{"formula": "AlN₅Sc₄", "sg": "Immm", "case": "+4.5% biaxial strain parallel to (001)", "xc": "HSE03", "computed smallest direct gap [eV]": 1.749}
{"formula": "Ga₃InP₄", "sg": "R3m", "case": "+2.4% biaxial strain parallel to (112̄0)", "xc": "DFT (PBEsol)", "computed smallest direct gap [eV]": 0.626}
{"formula": "BaPbSn2O6", "sg": "P4/mmm", "xc": "DFT (PBE)", "computed smallest direct gap [eV]": 1.927}
{"formula": "zinc-blende AlP", "lab value": "smallest direct gap = 3.6 eV (cubic, 4.2 K, at Γ point)", "xc": "GW (G₀W₀@PBE)", "computed smallest direct gap [eV]": 4.044}
{"formula": "YAgTe2", "sg": "P-421m", "case": "-2% uniaxial strain along [110]", "xc": "GLLB-SC", "computed smallest direct gap [eV]": 1.561}
{"formula": "CdS₂Zn", "sg": "P3m1", "xc": "vdW-DF-C09", "computed smallest direct gap [eV]": 1.346}
{"formula": "GeN₄Si₂", "sg": "Pm", "case": "[001] axis strained uniaxially by -3%", "xc": "HSE06@PBE", "computed smallest direct gap [eV]": 5.010}
{"formula": "Ge₃N₈Si₃", "sg": "P6̄", "case": "[112̄0] axis strained uniaxially by -2%", "xc": "DFT (PBEsol)", "computed smallest direct gap [eV]": 3.258}
{"formula": "GaIn₃P₄", "sg": "Amm2", "lab value": "In0.75Ga0.25P (P63mc): band gap = 1.6 eV (nanostructure, 10 K, photoluminescence assigned to band-to-band emission)", "xc": "DFT (PBE)", "computed smallest direct gap [eV]": 0.616}
{"formula": "6H-CSi", "sg": "P6₃mc", "lab value": "CSi (cubic, F-43m): smallest direct gap = 6.0 eV (300 K)", "xc": "PBE0@PBE", "computed smallest direct gap [eV]": 4.793}
{"formula": "F₃Lu", "sg": "P3̄c1", "case": "[0001] axis strained uniaxially by +3.6%", "xc": "HSE06@PBE", "computed smallest direct gap [eV]": 10.63}
{"formula": "O₆Si₂Sn", "sg": "C222", "case": "lattice parameters set to GeSi₂O₆ values", "xc": "HSE06@PBE", "computed smallest direct gap [eV]": 5.232}
{"formula": "GePtZr", "sg": "F4̄3m", "case": "external pressure of 6 GPa", "xc": "GW (G₀W₀@PBE)", "computed smallest direct gap [eV]": 2.603}
{"formula": "rutile O₂Ti", "case": "[001] axis strained uniaxially by -0.75%", "lab value": "unstrained O2Ti (rutile, P42/mnm): smallest direct gap = 3.2 eV", "xc": "GFN1-xTB (tight binding)", "computed smallest direct gap [eV]": 1.508}
{"formula": "MoSeTe", "sg": "P6̄m2", "case": "-1.5% biaxial strain parallel to (0001)", "xc": "HSE06@PBE", "computed smallest direct gap [eV]": 1.171}
{"formula": "Al₂GaInN₄", "sg": "P4̄2m", "case": "[001] axis strained uniaxially by -0.8%", "xc": "HSE06@PBE", "computed smallest direct gap [eV]": 3.145}
{"formula": "GaIn₅N₆", "sg": "P3m1", "case": "[0001] axis strained uniaxially by +0.5%", "xc": "HSE06 hybrid DFT", "computed smallest direct gap [eV]": 0.706}
{"formula": "KNbO₂S", "sg": "P4mm", "xc": "rSCAN", "computed smallest direct gap [eV]": 2.054}
{"formula": "cubic BH₄K", "sg": "F4̄3m", "case": "[110] axis strained uniaxially by -1%", "xc": "DFT (PBE)", "computed smallest direct gap [eV]": 6.384}
{"formula": "HgI₆Pb₂", "sg": "P3m1", "xc": "HSE06@PBE", "computed smallest direct gap [eV]": 2.201}
{"formula": "CdMgS₂", "sg": "I4̄2d", "xc": "HSE06 hybrid DFT", "computed smallest direct gap [eV]": 3.311}
{"formula": "Ge₂SSe", "case": "2D slab, +2% uniaxial strain along the shortest lattice vector", "xc": "DFT-LDA", "computed smallest direct gap [eV]": 1.030}
{"formula": "C", "sg": "Fd-3m", "lab value": "smallest direct gap = 7.0 eV (diamond, approximate, optical spectrum threshold)", "xc": "HSEsol", "computed smallest direct gap [eV]": 6.982}
{"formula": "In3GaSe3S", "case": "sheet, +1.2% biaxial strain in its plane", "xc": "HSE06@PBE", "computed smallest direct gap [eV]": 2.507}